Calculated properties

PbCdPF [P4/nmm], neutral Cd antisite on the Pb site (CdPb), 32-atom cell by r2SCAN+rVV10 -> mean outward NN displacement Δr around the defect -0.100 Å, maximum displacement of a host atom from its unrelaxed position 0.122 Å
ordered Si1.5Ge0.5C [P21], P-on-C substitution (PC) (site 1 of 2), 1 in 8 by PET-OMat-S (machine-learned potential) -> energy of substitution 0.88 eV
molybdenum diphosphide [Cmc21], (010) surface, 22.3 Å film by revPBE -> N(E) within ~0.2 eV of E_F 0.213 states/eV per atom
SnSi3GeC3 [Cm] by PET-MAD-S 1.6 (machine-learned potential) -> shear sound speed (polycrystalline) 4.572 km/s, Debye temperature (elastic) 623.7 K
sulvanite-type copper niobium sulfide by PBE -> ΔH_f -0.62 eV/atom
VPtNi [Imm2], (010) surface, 5.5 Å film by PBE -> N(E) within ~0.2 eV of E_F 1.722 states/eV per atom
3R-MoSSe [R3m], free-standing 2D crystal, 4 layers by WC (remark: doubtful) -> vacuum work function 3.73 eV
Ga2Al3As3Sb2 [Cm], neutral Sb vacancy (next to 4 Al), 30-atom cell by r2SCAN (remark: doubtful: the moment doesn't fit the electron count, so bands are partly filled on this k-mesh) -> total magnetization of the cell 0.546 μ_B, maximum local spin moment 0.058 μ_B
MgZnGeSiN4 [P1] by PBEsol -> electron effective mass m* 0.28 m_0
cesium hexachlorogermanate [Fm-3m], (111) surface, 17.1 Å film by LDA -> ionization potential (IP) 6.68 eV
ordered GeS0.5Se0.5 [P21/m], free-standing 2D crystal, 2 layers by LDA -> conduction band minimum below the vacuum level 3.89 eV
TaW [P2/m] by PBE -> V/N 17.1 Å³/atom
HfVSi4 [Amm2], (010) surface, 5.4 Å film by vdW-DF-C09 -> N(E) within ~0.2 eV of E_F 0.709 states/eV per atom
lanthanum dodecaboride [Fm-3m] by PBE -> lattice constant a 7.621 Å, density 4.032 g/cc, avg. NN distance r_NN 1.850 Å, smallest interatomic separation 1.768 Å
Hf2ZrTiO8 [C222] by PBEsol -> V/N 13.4 Å³/atom
wurtzite aluminum antimonide, (10-10) surface, 11.3 Å film by AM05 -> conduction band minimum below the vacuum level 3.60 eV; vs measured: AlSb (F-43m): electron affinity = 3.64 eV
Ni2CuAl3 [Cmmm], (010) surface, 6.1 Å film by PBEsol -> avg. NN distance r_NN 2.459 Å, film thickness measured between the outermost atomic centers 4.360 Å, smallest interatomic separation 2.407 Å
Na2MnCl4 [Pbam], (010) surface, 5.9 Å film by revPBE -> conduction band minimum below the vacuum level 2.95 eV
SnGeBiSb3Te8 [Pm] by SCAN (remark: doubtful: it includes the strain energy of another functional's geometry) -> energy of mixing ΔE_mix (reference states: Ge2BiSb3Te8 and Sn2BiSb3Te8, both in space group Pm) 5.128 meV per atom
WRuO4 [Cmmm], (100) surface, 13.5 Å film by PBE (remark: doubtful: it includes the strain energy of another functional's geometry) -> surface energy σ 1.21 J m-2
Ga3AsSb2 [I-4m2] by PBEsol -> lattice constant a 4.223 Å, lattice parameter c 17.82 Å, density 5.512 g/cc, avg. NN distance r_NN 2.563 Å, smallest interatomic separation 2.507 Å
Pd2Si [P-62m], (10-10) surface, 5.6 Å film by LDA -> surface energy σ 1.92 J m-2
rhombohedral AlLaO3 [R-3c], neutral La vacancy, 40-atom cell by PBE (remark: doubtful: the moment doesn't fit the electron count, so bands are partly filled on this k-mesh) -> calculated largest gap near E_F 4.072 eV, calculated energy separation between the highest filled and lowest empty states 0.000 eV; vs measured: undoped AlLaO3 (R-3c): band gap = 5.6 eV (single crystal, optical measurement)
palladium diantimonide [C2/c], (001) surface, 15.0 Å film by MACE-MPA-0 (machine-learned potential) -> surface energy σ 0.57 J m-2